* LiAg<sub>7</sub> in #225, lattice fixed to that of LiPt<sub>7</sub>: PBEsol density of states within about 0.2 eV of the Fermi energy 0.281 states/eV per atom
* SrAs<sub>2</sub>O<sub>6</sub> in #162, lattice fixed to that of SrSb<sub>2</sub>O<sub>6</sub>: PBE0@PBE calculated VBM–CBM gap 3.9 eV
* GaBAs2 in P-4m2: PET-OMAD-S (machine-learned potential) volume 18 A^3/atom
* γ-TiAl, at 8 gigapascals: PBEsol bulk modulus K 150 GPa; vs lab value: TiAl (γ, P4/mmm) at ambient pressure: bulk modulus = 111 GPa
* TaGe in #194: LDA density of states within about 0.2 eV of the Fermi energy 0.831 states/eV per atom
* ZnSe, biaxial ε<sub>∥</sub> = -1%, (111) plane: HSEsol calculated direct band gap 2.401 eV; vs lab value: unstrained ZnSe (cubic, F-43m): band gap = 2.8 eV
* Ga2S3 in R-3c: PBE volume 19 A^3/atom; vs lab value: Ga2S3 (Cc): volume = 21.34 Å³/atom (294 K, diffraction)
* GaSb, at 0.5 gigapascals: r2SCAN+SOC volume 29 A^3/atom
* LiMgPdSb in #216: PBE E<sub>form</sub> -0.6 eV atom⁻¹
* GaB<sub>2</sub>N<sub>2</sub>P in #119: MACE-MPA-0 (machine-learned potential) C<sub>44</sub> 122.4 GPa, Poisson's ratio ν<sub>H</sub> in the Hill approximation 0.271, Vickers hardness H<sub>V</sub> from an empirical formula 13.71 GPa, polycrystalline longitudinal sound velocity 8.164 km/s, speed of sound (shear waves, polycrystal) 4.573 km/s, Debye characteristic temperature from elastic data 713.4 K
* ScAg2Mg in Fm-3m, on the lattice of ScAg2Al: PBEsol ⟨d<sub>NN</sub>⟩ 2.820 Å, average nearest-neighbor distance at the 8-coordinate Mg site 2.820 Å
* NaCl-type SrTe, at 0.5 gigapascals: WC hole effective mass m<sub>h</sub>* harmonically averaged over directions 0.326 m₀